{"formula": "InB3N2As2", "sg": "R3m", "case": "at 12 GPa", "xc": "PET-OMat-S (machine-learned potential)", "average volume per atom [Å3/atom]": 12}
{"formula": "tetragonal tin zinc sulfide SnZnS2", "sg": "P4/mmm", "xc": "DFT (LDA)", "average volume per atom [Å3/atom]": 19}
{"formula": "B1 BiY", "xc": "AM05", "average volume per atom [Å3/atom]": 30}
{"formula": "rhombohedral ZrSi5N8", "sg": "R-3m", "xc": "SevenNet-l3i5+D3(BJ) (machine-learned potential)", "average volume per atom [Å3/atom]": 9}
{"formula": "cubic Ni20B6Sn3", "sg": "Fm-3m", "case": "+3% uniaxial deformation along [111]", "measured": "unstrained Ni20B6Sn3 (Fm-3m): volume 10.26 Å³/atom (diffraction)", "xc": "DFT-PBEsol", "remark": "doubtful", "average volume per atom [Å3/atom]": 10}
{"formula": "hexagonal magnesium sulfide MgS", "sg": "P6_3mc", "case": "(0001) in-plane biaxial strain of +2.4%", "measured": "unstrained MgS (Fm-3m): volume 17.61 Å³/atom (diffraction)", "xc": "PBE+D3", "average volume per atom [Å3/atom]": 24}
{"formula": "monoclinic intermetallic W2Mo2Ru3Rh", "sg": "Pm", "xc": "DFT-r2SCAN", "average volume per atom [Å3/atom]": 15}
{"formula": "rhombohedral scandium indium nitride Sc4In3N7", "sg": "R-3m", "case": "R-3m ordering, 43% unlike pairs", "xc": "PET-MAD-S 1.6 (machine-learned potential)", "average volume per atom [Å3/atom]": 12}
{"formula": "cubic TaSrO3", "xc": "MACE-MPA-0 (machine-learned potential)", "average volume per atom [Å3/atom]": 13}
{"formula": "tetragonal rubidium vanadium fluoride RbVF6", "sg": "P4_2/mcm", "xc": "PBE+U", "average volume per atom [Å3/atom]": 18}
{"formula": "orthorhombic MgSiSb2", "sg": "Pna2_1", "xc": "DFT (LDA)", "average volume per atom [Å3/atom]": 30}
{"formula": "SnGe", "sg": "I-4m2", "case": "-0.5% biaxial strain in the (110) plane", "xc": "GFN1-xTB (tight binding)", "average volume per atom [Å3/atom]": 20}
{"formula": "tetragonal ordered Hf0.5Zr0.5O2", "sg": "P-4m2", "xc": "DFT (LDA)", "average volume per atom [Å3/atom]": 11}
{"formula": "rhombohedral ordered In0.75Ga0.25N", "sg": "R3m", "xc": "DFT-r2SCAN", "average volume per atom [Å3/atom]": 15}
{"formula": "inverse Heusler CoMn2Si", "xc": "DFT-PBEsol", "average volume per atom [Å3/atom]": 11}
{"formula": "rhombohedral sodium vanadium sulfide NaVS2", "sg": "R3m", "measured": "volume 16.98 Å³/atom (diffraction)", "xc": "DFT-PBEsol", "average volume per atom [Å3/atom]": 18}
{"formula": "orthorhombic MgPbBr2I2", "sg": "Pmm2", "xc": "MACE-MPA-0+D3(BJ) (machine-learned potential)", "remark": "doubtful: it relaxed to a cell whose proportions differ from the given one's by over 8%", "average volume per atom [Å3/atom]": 39}
{"formula": "trigonal ordered WS0.25Se1.75", "sg": "P3m1", "xc": "GFN1-xTB (tight binding)", "average volume per atom [Å3/atom]": 19}
{"formula": "La2O3", "sg": "P-3m1", "case": "-1.2% biaxial strain in the (10-10) plane", "measured": "unstrained La2O3 (Ia-3): volume 18.62 Å³/atom (diffraction)", "xc": "PET-MAD-S 1.6 (machine-learned potential)", "average volume per atom [Å3/atom]": 16}
{"formula": "cubic PbHfLaKO6", "sg": "F-43m", "xc": "MACE-MPA-0 (machine-learned potential)", "average volume per atom [Å3/atom]": 15}
{"formula": "monoclinic Ga2InSb2As", "sg": "Cm", "xc": "PET-MAD-S 1.6 (machine-learned potential)", "average volume per atom [Å3/atom]": 29}
{"formula": "InGa2As3", "sg": "Imm2", "xc": "rev-vdW-DF2", "average volume per atom [Å3/atom]": 26}
{"formula": "B20 MnSi", "case": "-2.4% uniaxial deformation along [110]", "measured": "unstrained MnSi (P213): volume 11.82 Å³/atom (diffraction)", "xc": "MACE-MPA-0 (machine-learned potential)", "average volume per atom [Å3/atom]": 12}
{"formula": "orthorhombic ordered Hf0.75Zr0.25O2", "sg": "Pmm2", "xc": "MACE-MPA-0 (machine-learned potential)", "average volume per atom [Å3/atom]": 11}